monoclinic Ge8 Si3 Sn3 (Cm) by SevenNet-0 (machine-learned potential) => ΔHf 0.05 eV atom⁻¹
rhombohedral Br1 Cl1 Cs1 Li1 (R3m) by PBE => calculated Eg (direct) 4.213 eV
monoclinic Al4 As2 P1 Sb1 (Pm) by PET-MAD-S 1.6 (machine-learned potential) (remark: without LO-TO splitting) => highest optical phonon frequency at Γ 397 cm-1
InAl3As4 (P2/m) by PET-OMAD-S (machine-learned potential) => mean atomic volume 19.4 Å³/atom
rhombohedral Co1 O2 Pt1 (R3̄m), uniaxially strained by -4.5% along [112̄0] by r2SCAN => DOS near EF (about ±0.2 eV) 0.143 states/eV per atom, tension-positive uniaxial stress -15.78 GPa
tetragonal Ge1 O4 Zr1 (P4̄m2) by PBE+U (remark: doubtful) => hole effective mass mh* harmonically averaged over directions 1.628 mₑ
rhombohedral Ca1 Se2 Sn1 (R3̄m), (112̄0) in-plane biaxial strain of +2.25%, no out-of-plane cell relaxation by PBE => hole effective mass mh* harmonically averaged over directions 0.293 mₑ, energy relative to the unstrained structure 9.321 meV per atom, mean in-plane normal stress in the tension-positive convention 2.330 GPa
tetragonal P1 Sb1 Sr1 (P4/nmm), +0.8% biaxial strain parallel to (001) by LAK => mean atomic volume 30.5 Å³/atom
Cl1 P1 W1, 2D sheet by rSCAN (remark: doubtful) => E_vac − E_VBM 6.57 eV
orthorhombic N3 Nb2 Zr1 (Immm), +2.4% biaxial strain parallel to (100) by PET-OMat-S (machine-learned potential) => mean atomic volume 11.7 Å³/atom
trigonal C1 N1 Zr2 (P3̄m1) by PBEsol => DOS near EF (about ±0.2 eV) 0.335 states/eV per atom, average band velocity magnitude at EF 4.895 10⁵ m/s
Ti2TaNbN4 (P2/m) by PBE => lattice parameter a 5.300 Å, b 3.054 Å, c-axis lattice parameter 5.338 Å, theoretical density 8.667 g/cc, mean NN distance 2.148 Å, β (conventional cell) 109.3 °
tetragonal Ba1 O6 Sr1 Ti2 (P4/mmm), -0.5% biaxial strain parallel to (110) by PBEsol => mean atomic volume 12.2 Å³/atom
orthorhombic Ge2 Ti1 Zr1 (Pmma) by PBEsol => DOS near EF (about ±0.2 eV) 0.488 states/eV per atom
Sn2OF2 (C2/m) by HSE06@PBE => calculated Eg (direct) 3.381 eV
trigonal Hf1 N3 Nb1 Ti1 (P3m1), (0001) in-plane biaxial strain of -2.4%, no out-of-plane cell relaxation by PBE => mean NN distance 2.150 Å, minimum first-shell coordination distance d_min of N 2.094 Å
rhombohedral Al₄C₃ by CHGNet 0.3.0 (machine-learned potential) (remark: without LO-TO splitting) => highest optical phonon frequency at Γ 693 cm-1 [experiment: highest zone-centre phonon = 864.4 cm⁻¹ (powder, Raman)]
cubic Li4 Pt1 (Im3̄m) by revTPSS => DOS near EF (about ±0.2 eV) 0.222 states/eV per atom
monoclinic Ga1 In1 S3 (Cm), +1.5% biaxial strain parallel to (010) by HSE06@PBE => calculated Eg (direct) 1.947 eV [experiment: unstrained Ga1 In1 S3 (P61): band gap = 2.73 eV (imaging spectroscopic ellipsometry)]
tetragonal Au2 S4 W1 (P4̄2m), uniaxially strained by +1.5% along [110] by GW (G0W0 from PBEsol) => calculated Eg (direct) 1.773 eV
hexagonal S2 W1 (P6₃/mmc), -1.2% biaxial strain parallel to (0001) by LDA (remark: without LO-TO splitting) => highest optical phonon frequency at Γ 449 cm-1 [experiment: unstrained S2 W1 (P63/mmc): highest zone-centre phonon = 438.3 cm⁻¹ (powder, 300 K, infrared reflectance)]
rhombohedral Cl7 Ga4 (R3̄m), pressurized to 4 GPa by PET-OMat-S (machine-learned potential) => mean atomic volume 23.7 Å³/atom
rhombohedral BaTiO₃ (R3m), +2% axial strain along [0001] at fixed cross-section by PBEsol => calculated bandgap energy 2.72 eV [experiment: unstrained BaTiO3 (P4mm): band gap = 3.25 eV]
monoclinic Al1 Ga1 In1 Sb3 (Cm) by r2SCAN => hole effective mass mh* harmonically averaged over directions 0.104 mₑ